First-principles data

formula	symmetry	system	measured	method	net moment [μB per atom]
Heusler Co2FeGe	Fm-3m	-	saturation moment per atom 1.525 μB (polycrystal, magnetometry)	r2SCAN meta-GGA	1.5
ZnFeCo2	No. 123	-	-	GGA-PBEsol	1.2
Mn6AgZnC2	No. 123	-	-	HSE03	2.1
siderite (ferrous carbonate)	No. 167	-	-	HSE06 hybrid DFT	0.8
FePdPt2	No. 123	-	-	DFT-LDA	1.0
ferrous bromide (FeBr2)	-	isolated sheet, two layers, parallel, Br over Br	-	DFT-LDA	1.3
VSnSe2S2	P2/m	2 + 2 superlattice	-	r2SCAN meta-GGA	0.2
IrNi3	R-3m	-	-	r2SCAN+rVV10	0.8
Ta2NbVC4	No. 187	1 + 1 superlattice	-	AM05	0.0
Hf3Ta3Ti2	Pmmm	1 + 1 superlattice	-	DFT-LDA	0.0
manganese disulfide (MnS2)	-	isolated sheet, two layers, parallel, S over S	-	DFT-LDA	0.9
Cu2Sb-type manganese aluminum germanide	-	-	saturation moment per atom 0.567 μB (Cu2Sb type, spontaneous moment)	rSCAN	0.7
CoCl2	-	sheet, two layers, parallel, Cl over Co	-	GGA-PBEsol	1.0